According to TM, cubic Ba2PtNiS6 (space group Fm-3m) (at 3 GPa) has an electronic density of states near the Fermi level (within about 0.2 eV) of 1.018 states/eV per atom. At the r2SCAN-L level, tetragonal SrAg2Te2 (space group I4/mmm) shows an atomic volume of 28.0 Å^3/atom. According to MACE-MPA-0 (machine-learned potential), trigonal Al3LuSc2O9 (space group P3m1) has a bulk modulus K of 70 GPa. According to r²SCAN, monoclinic ordered Co3Al2.5Ga1.5 (space group Pm) (Pm order with 75% unlike pairs) has an a-axis length of 6.807 angstrom, a b-axis lattice constant of 3.997 angstrom, a unit cell dimension c of 6.926 angstrom, a theoretical density of 6.536 g/cc, an average nearest-neighbor distance of 2.404 angstrom and a β (conventional cell) of 109.9 degrees. At the MACE-MPA-0 (machine-learned potential) level, cubic MgCoIrSn (space group F-43m) (on the lattice of MgRuIrSn) shows a bulk modulus K of 112 GPa. At the GGA-PBEsol level, monoclinic ordered Ga0.4Sc0.6N (space group C2/m) (+1% biaxial strain in the (010) plane) (remark: doubtful) shows an average electron effective mass of 0.47 m_e. At the optB88-vdW level, scheelite-type hafnium germanate (+2.4% biaxial strain in the (110) plane) shows a calculated lowest direct band-gap energy E_dir of 4.145 eV. As measured, unstrained LiTaO3 (R3c) has a refractive index of 2.176 (single crystal, n0). At the HSE06+BSE level, ferroelectric lithium metatantalate (+2% uniaxial strain along [1-100], other dimensions held) shows an exciton binding energy (lowest direct state) of 0.520 eV and a n(589 nm) with excitonic effects of 2.291. According to DD-RSH-CAM, SrHfSe3 (space group I4/mcm) has a calculated lowest direct band-gap energy E_dir of 1.595 eV. At the HSE06 level, tetragonal CuCd2GaS4 (space group I-42m) (-0.5% uniaxial strain along [001]) shows a calculated energy band gap of 1.93 eV. According to r2SCAN+D3(BJ), trigonal SnPt3S8 (space group P-3m1) has an average electron effective mass of 0.60 m_e. According to evGW@r2SCAN, monoclinic Sr3MoO6 (space group C2/m) (at 20 GPa) has an onset of the high-absorption region (α ≥ 10/μm) of 5.193 eV, a reflectance R at λ = 589 nm of 12.28 %, an index of refraction at 589 nm of 2.079, a 589 nm extinction coefficient of 0.000, an index of refraction at 193 nm of 2.405 and a 193 nm extinction coefficient of 1.270. According to optB86b-vdW, orthorhombic MnFe4Pt3Pd4 (space group Pmmm) (remark: not the ground state; doubtful: it includes the strain energy of another functional's geometry) has a heat of formation of -0.12 eV atom⁻¹. According to HSE06, Cu3Fe7Ni2Pd2 (space group P4mm) (remark: doubtful: it includes the strain energy of another functional's geometry) has a heat of formation of -0.05 eV atom⁻¹. At the MS0 level, CaGe2O5 (space group P-1) (-2.25% biaxial strain in the (001) plane) shows a calculated energy band gap of 3.49 eV. At the GGA-PBEsol level, trigonal Ta3TiC2Pb2 (space group P3m1) (on the lattice of Ta3TiC2Ge2) shows a calculated energy band gap of 0.00 eV. According to LDA, monoclinic K2HgSnS4 (space group C2) (remark: doubtful: it includes the strain energy of another functional's geometry) has a heat of formation of -0.97 eV atom⁻¹. At the TM level, mawsonite Cu6Fe2SnS8 (+3% biaxial strain in the (001) plane) (remark: not the ground state) shows a net spin moment of 0.36 Bohr magnetons per atom. In experiments on InGaZnO4 (amorphous), the density is 5.9 g/cm³ (film, X-ray reflectivity). At the r²SCAN level, rhombohedral indium gallium zinc oxide (space group R3m) (-3% biaxial strain in the (11-20) plane) shows an a-axis length of 3.275 angstrom, a unit cell dimension c of 25.03 angstrom, a theoretical density of 6.524 g/cc, an average nearest-neighbor distance of 1.956 angstrom, a minimum first-shell coordination distance d_min of In of 2.141 angstrom and a maximum distance from In to its first-shell neighbors of 2.203 angstrom. At the r²SCAN level, trigonal SrMgZnF6 (space group P312) (+0.5% biaxial strain in the (0001) plane) shows an E_strain of 0.148 meV atom⁻¹ and a mean biaxial stress (tension positive) of 0.549 GPa. In experiments on Y2Si2O7 (C2/m) at ambient pressure, the volume is 12.92 Å³/atom (280 K, diffraction). At the GGA-PBEsol level, beta-Y2Si2O7 (space group C2/m) (at 3 GPa) shows an atomic volume of 12.7 Å^3/atom. According to r2SCAN+rVV10, monoclinic VPt2S4Te2 (space group C2/m) has a net spin moment of 0.16 Bohr magnetons per atom. According to MACE-MPA-0 (machine-learned potential), hexagonal Hf4InC3 (space group P63/mmc) (remark: without LO-TO splitting) has a highest phonon wavenumber at q = 0 (without LO–TO splitting) of 629 1/cm. According to MS-B86bl, monoclinic Ge3Se4 (space group C2/m) has an electronic density of states near the Fermi level (within about 0.2 eV) of 0.357 states/eV per atom.